First-principles data

[r2SCAN] Be3ZnSe4 in P-43m: volume = 18.5 Å³/atom
[CHGNet 0.3.0 (machine-learned potential)] HfVCSi in R3m, under 20 GPa: volume = 12.3 Å³/atom
[PBE+D3(BJ)] CuPt-ordered Ga2AsSb in R3m: volume = 25.9 Å³/atom
[CHGNet 0.3.0 (machine-learned potential)] InP: volume = 26.4 Å³/atom [measured: volume = 25.27 Å³/atom (diffraction)]